formula; space group; case; method; remark; result; measured
Rh₇Cr₃; C2/m, No. 12; -; SevenNet-0 (machine-learned potential); not the ground state; lowest ω_opt(Γ) (< 0 if imaginary) 42.88 cm-1; -
Ba2LaRuO6; R-3; -0.8% uniaxial strain along [1-100]; HSE06; -; average volume per atom 15.5 Å³ per atom; unstrained Ba2LaRuO6 (P-1): volume 15.59 Å³/atom (diffraction)